DFT results

crystal, space group, system, theory, result, lab value
Co, Fm-3m, -, MACE-MPA-0 (machine-learned potential), volume per atom 11 Å³ per atom, volume = 11.17 Å³/atom (diffraction)
tetragonal BaNi2As2, I4/mmm, "(100) surface, 6.1 Å film", PBEsol, surface energy σ 0.9 J/m^2, -
K3Sb, P63/mmc, -, LDA, ΔE_f -0.5 eV atom⁻¹, "formation enthalpy = -188 kJ/mol, or -0.487 eV/atom (hexagonal DO18, 298 K)"
Li4GeSiS6, Cm, "(010) surface, 17.7 Å film", MACE-MPA-0 (machine-learned potential), surface energy σ 0.3 J/m^2, -
ZrSn2, Fddd, -, r2SCAN, electronic density of states near the Fermi level (within about 0.2 eV) 0.337 states/eV per atom, -
monoclinic InGa2AsP2, Cc, -, PBEsol, ΔE_f -0.3 eV atom⁻¹, -
tetragonal NbSiAs(100), P4/nmm, d_slab = 7.0 Å, PBEsol, mean nearest-neighbour distance 2.557 Å; height difference between the highest and lowest nuclei in the film 5.200 Å; shortest interatomic distance 2.433 Å, -
rhombohedral Y2O3(0001), R-3c, d_slab = 5.1 Å, optB86b-vdW, ionization potential 3.5 eV, -